compound	symmetry	theory	result	measured
Cs2SF6	R3m	r2SCAN+rVV10	calculated smallest direct gap 4.39 eV	-
potassium lithium indium arsenide KLi2In3As4	I-4m2	r2SCAN	calculated smallest direct gap 0.59 eV	-
potassium thallium aluminum telluride KTlAl2Te4	Cc	HSE06	calculated smallest direct gap 2.40 eV; calculated Eg (with SOC) 2.09 eV	-
Li2CuBN2	I4/mmm	HSE06	calculated smallest direct gap 2.08 eV; mass per unit volume 3.09 g cm⁻³	-
Ba2CaCl6	P-62m	HSE06	calculated smallest direct gap 5.42 eV	-
scheelite-type PbWO4	-	HSE06	calculated smallest direct gap 4.44 eV	band gap = 4.7 eV (thermoluminescence and photocurrent)
Bi2Te3	R-3m	PBE	calculated smallest direct gap 0.59 eV	smallest direct gap = 0.18 eV
Cs3BaF5	Amm2	r2SCAN	calculated smallest direct gap 5.81 eV	-
Li2PNS2	Cmc21	HSE06	calculated smallest direct gap 4.24 eV	-
ScTeBr	Pmmn	HSE06	calculated smallest direct gap 1.36 eV	-
lanthanum phosphide LaP5	P21/m	r2SCAN	calculated smallest direct gap 0.92 eV	-
CsGaSeBr2	P-1	HSE06	calculated smallest direct gap 3.93 eV	-